Formula; Space group; Case; Functional; Remark; Result; lab value
Sr2HfSe4; Pbam; on the lattice of Sr2HfS4; hybrid DFT (HSE06); -; calculated band gap Eg 1.6 eV; -
ordered Cd0.4Hg0.4Zn0.2Se; No. 160; -; DFT (r2SCAN); -; softest optical mode frequency at q = 0 (negative if unstable) 17.28 1/cm; -
NiGaSn; No. 216; -; DFT (PBEsol); without LO-TO splitting; highest phonon wavenumber at q = 0 (without LO–TO splitting) 203 1/cm; -
Sc2HfIr2; No. 164; +1.5% uniaxial deformation along [11-20]; DFT (r2SCAN); -; "cell length a 4.479 Å; c 5.641 Å; density 10.96 g/cm³; mean nearest-neighbour (NN) spacing 2.746 Å; d_min(Sc–first shell) 2.776 Å; distance from scandium to the furthest atom in its first coordination sphere 3.255 Å"; -
Ta5Mo; Cmmm; -; DFT (PBEsol); -; "speed of sound (shear waves, polycrystal) 1.999 km s⁻¹; Debye temperature ΘD from the average sound velocity 259.7 K"; -
WRuCoNi; No. 47; -; DFT (LDA); doubtful: it includes the strain energy of another functional's geometry; ΔHf -0.1 eV per atom; -
ordered GeS1.5Se0.5; No. 6; -1% (100) biaxial strain; hybrid DFT (HSE06); -; calculated band gap Eg 0.8 eV; -
In3As2S; No. 164; -; SevenNet-l3i5 (machine-learned potential); -; "elastic constant C44 22.58 GPa; polycrystalline Poisson's ratio ν (Hill average) 0.344; vL (polycrystal) 3.561 km s⁻¹; speed of sound (shear waves, polycrystal) 1.738 km s⁻¹; Debye temperature ΘD from the average sound velocity 204.0 K"; -
Hf2CSi; No. 31; -; PET-OMat-S (machine-learned potential); -; ΔHf -0.5 eV per atom; -
GeP; No. 166; constrained to the SiP lattice; BEEF-vdW; doubtful: the gap is so narrow that the bands may be crossed or inverted; calculated band gap Eg 0.1 eV; unstrained GeP (C2/m): band gap = 0.9 eV
ZnCdSb4; Pc; -; GAM; -; volume 37 Å^3/atom; -
Sc2GaN3; I4/mmm; -1% biaxial strain in the (001) plane; DFT (PBEsol); without LO-TO splitting; highest phonon wavenumber at q = 0 (without LO–TO splitting) 633 1/cm; -
ordered Si1.5Sn0.5C; No. 8; -; optPBE-vdW; -; volume 16 Å^3/atom; -
CaZrCo2; No. 123; -; DFT (r2SCAN); -; "density of states N(E) averaged over approximately EF ± 0.2 eV 0.619 states/eV per atom; average Fermi velocity 3.929 10⁵ m/s; electron spin polarization in an energy window around EF -16.27 %; maximum site-projected spin moment 1.197 μ_B"; -
CrTiAs2; No. 164; -; DFT (PBEsol); -; "density of states N(E) averaged over approximately EF ± 0.4 eV 0.613 states/eV per atom; maximum phonon frequency at Γ (simulation cell) 307.4 1/cm; maximum site-projected spin moment 2.375 μ_B"; -
La2AlSi2; No. 71; -; DFT (LDA); -; "density of states N(E) averaged over approximately EF ± 0.2 eV 0.695 states/eV per atom; isotropic shear modulus μ (Hill approximation) 50.74 GPa; modulus of elasticity (Hill average) 125.3 GPa; polycrystalline Poisson's ratio ν (Hill average) 0.235; vL (polycrystal) 5.240 km s⁻¹; speed of sound (shear waves, polycrystal) 3.084 km s⁻¹"; -
ZrSn3O8; No. 121; -; DFT (LDA); doubtful: it includes the strain energy of another functional's geometry; ΔHf -2.3 eV per atom; -
antifluorite Li2O; -; +2.4% (110) biaxial strain; r2SCAN-L; -; strain-induced change in total energy 6.183 meV per atom; -
Gd3MoO6; No. 148; -; DFT (PBEsol); doubtful; "orientationally averaged effective hole mass (harmonic average) 4.500 mₑ; maximum site-projected spin moment 6.728 μ_B"; -
Be3Zn2Se5; No. 160; -; MACE-MPA-0+D3(BJ) (machine-learned potential); without LO-TO splitting; highest phonon wavenumber at q = 0 (without LO–TO splitting) 558 1/cm; -
La6InAgZn4; I4/mmm; -2.4% uniaxial strain along [001]; PET-OMat-S (machine-learned potential); without LO-TO splitting; highest phonon wavenumber at q = 0 (without LO–TO splitting) 130 1/cm; -
Y2Zr2PbSb; Imma; -; PET-MAD-S 1.6 (machine-learned potential); -; bulk modulus B0 65 GPa; -
Zr2InZn; P4/mmm; -; BLYP; -; "density of states N(E) averaged over approximately EF ± 0.2 eV 0.982 states/eV per atom; average Fermi velocity 2.586 10⁵ m/s"; -
LuNi2P2; No. 164; -; hybrid DFT (HSE06); doubtful: it includes the strain energy of another functional's geometry; ΔHf -0.9 eV per atom; -
Y2GaSi2; No. 12; -; DFT (LDA); -; volume 19 Å^3/atom; -
Ca2AgAu3In2; No. 115; -; DFT (PBEsol); -; ΔHf -0.5 eV per atom; -
Pt5Au; P4/mmm; -1.2% biaxial strain in the (001) plane; WC; -; density of states N(E) averaged over approximately EF ± 0.2 eV 1.468 states/eV per atom; -
ordered MoS1.5Se0.5; No. 44; -; PET-OMAD-S (machine-learned potential); -; ΔHf -0.7 eV per atom; -
ordered Na0.5Li0.5Cl0.5I0.5; No. 9; -; PET-OMat-S (machine-learned potential); -; ΔHf -1.6 eV per atom; -
Ga4PAs2Sb; I-4; -; GFN1-xTB (tight binding); -; volume 25 Å^3/atom; -
BaRuAs; No. 129; -1% (001) biaxial strain; DFT (PBEsol); -; softest optical mode frequency at q = 0 (negative if unstable) 64.42 1/cm; -
BaSr; Pm-3m; -; DFT (r2SCAN); -; electrical resistivity at 300 K 42 uOhm cm; -